DFT results

Formula	Space group	Case	Functional	Remark	Result	observed
Si4GeC3	P-43m	Sn substituting for Si, 1 in 16	PBE	doubtful	DOS within ~0.4 eV of EF 0.111 states/eV per atom	-
InAlPBi	Pm	Te substituting for Bi (next to 1 Al and 3 In), 1 in 8	r2SCAN	-	unit cell dimension a 6.147 angstrom; cell length b 4.285 angstrom; c-axis lattice parameter 8.659 angstrom; average bond length at the dopant site (4 nearest neighbors) 2.857 angstrom; change in cell volume per atom 0.077 %	-
Sr4Bi2O(100) surface	I4/mmm	12.6 Å thick film	PBE	-	surface formation energy 0.70 J/m2	-
CuPt-ordered InP0.5As0.5	-	-	PBE+D3(BJ)	doubtful: it includes the strain energy of another functional's geometry	formation energy -0.18 eV/atom	-
HfSiC2	R3m	Al dopant on a Si site, 1 in every 7 substituted	PET-OMAD-S (machine-learned potential)	-	substitution energy 0.59 eV	-
MgAg2	Cmcm	-	PW91	doubtful: it includes the strain energy of another functional's geometry	formation energy -0.19 eV/atom	-
AgCuCd	Imma	-	PBEsol	-	DOS within ~0.4 eV of EF 0.343 states/eV per atom	-
BN	Fmm2	neutral B vacancy, 24-atom simulation cell, N-rich chemical potentials	PBE	doubtful: it includes the strain energy of another functional's geometry	formation energy E_f 7.16 eV	-
Si2CGe(11-20) surface	R3m	10.1 Å thick film	BLYP	-	work function φ 4.16 eV	-
cubic pyrochlore AgSbO3	-	-	HSE06	-	theoretical widest DOS gap near the Fermi level EF 2.053 eV; theoretical E_LUMO − E_HOMO 2.053 eV	band gap = 2.3 eV (powder, spectroscopic ellipsometry)
SnGeBi4Te8	C2/m	freestanding sheet, 1 layer thick	LDA	-	E_vac − E_CBM 4.28 eV	-
h-BN-type MgO(10-10) surface	-	12.1 Å thick film	RPBE	-	ionization energy 5.06 eV	MgO (Fm-3m): ionisation energy = 9.1 eV (UPS)
TaNbAsP	Imm2	-	PET-OMat-S (machine-learned potential)	-	VRH shear modulus G 99.93 GPa; E_VRH 253.3 GPa	-
WMo2	-	film, in (010) orientation,, parent-cubic {110} orientation, thickness of about 9 Å, with replacement of the outermost molybdenum by ruthenium	PBEsol	-	work function φ 4.92 eV	-
face-centered cubic Al(111) surface	-	7.0 Å thick film	PBE	-	surface formation energy 0.80 J/m2	Al (fcc, Fm-3m): mean surface energy = 1.169 J/m² (polycrystal, ultrasonic measurement)
W2TaMoSe8	-	freestanding sheet	PBE	-	formation energy -0.63 eV/atom	-